Calculated properties

SiC (Pbca, orthorhombic) by r²SCAN → mean electron mass 0.42 electron masses [lab value: SiC (phase not stated): electron mass = 0.6 m_e]
LaIr2Si(1 1 8) surface (I4_1/amd, tetragonal) by r²SCAN → surface energy 1.62 J/m²
Al4As2S3 (Cmc2_1, orthorhombic) by r2SCAN+rVV10 → volume 22.6 Å³ per atom
GaSi6P (R3m, rhombohedral) by r²SCAN → shear modulus 65 GPa, Young's modulus 157 GPa
Ba2BiInSe5 (Cmc2_1, orthorhombic) by r2SCAN+rVV10 → volume 30.4 Å³ per atom [lab value: volume = 30.29 Å³/atom (293 K, diffraction)]
perovskite LaInO3 by r2SCANh → calculated least direct gap 4.33 eV, calculated band gap with spin-orbit coupling 4.33 eV, density 7.17 g/cm³, energy above competing phases -36 meV/atom
SrCaU2O8 (C2/m, monoclinic) by HSE → calculated least direct gap 3.72 eV
NiGa16TiSn6O40 (P1, triclinic) by r2SCANh → density 5.77 g/cm³, energy above competing phases 104 meV/atom
monoclinic NiWO4 by HSE → calculated least direct gap 4.03 eV, calculated band gap with spin-orbit coupling 3.90 eV [lab value: band gap = 2.97 eV (wolframite); NiWO4 (P2/c): smallest direct gap = 3.0 eV (nanostructure, UV-Vis-NIR absorbance)]
L10 NiPt (P4/mmm) by r²SCAN → net moment 0.65 μB per atom [lab value: Ni0.5Pt0.5 (alloy, Fm-3m): saturation moment per atom = 0.22 μB (average moment per atom)]
NaSrZnSiC6 (P-3m1, trigonal) by r²SCAN → volume 14.0 Å³ per atom
Na2CS3 (C2/c, monoclinic) by a fit to the RPA's screening (on r2SCAN's bands) → inverse range of the screening 1.20 Å⁻¹
K6FeW2O12 (C2/m, monoclinic) by r2SCAN+U → volume 17.7 Å³ per atom
Ni5Zn8 (I-43m, cubic) by r²SCAN → shear modulus 55 GPa, Young's modulus 148 GPa
PrOI (P4/nmm, tetragonal) by r²SCAN (remark: 4f levels left out) → calculated band gap 4.09 eV
BiCuBr4(1 1 0) surface (P4_122, tetragonal), slab: large by the study of adsorption in HSE06 (starting from r2SCAN's structures) → adsorption energy of CO by HSE06 -0.54 eV
ZnSc3N2 (P63/mmc) by r²SCAN → density 4.42 g/cm³, energy above competing phases 97 meV/atom, cohesive energy 5.35 eV/atom, states at Fermi level 0.50 per eV per atom
Mg3Al4As6S8Br2 (P-3m1) by HSE → calculated band gap 2.11 eV
NiPd3Hg2Al3 (I4mm, tetragonal) by r²SCAN → energy of formation -0.60 eV per atom
LiZrNbN3 (Cmcm, orthorhombic) by GGA-PBEsol → shear modulus 150 GPa, Young's modulus 369 GPa
SrNd2Os3Si9 (Fmm2, orthorhombic) by r²SCAN → volume 18.1 Å³ per atom
SrPd4Al(1 1 0) surface (P4/mmm, tetragonal) by r²SCAN → work function 3.66 eV
RbZr2Ti4Si10AsTe (Imm2, orthorhombic) by r²SCAN → calculated band gap 0.00 eV
Rb5In4I9 (P4/mmm, tetragonal) by r2SCAN+rVV10 → volume 39.0 Å³ per atom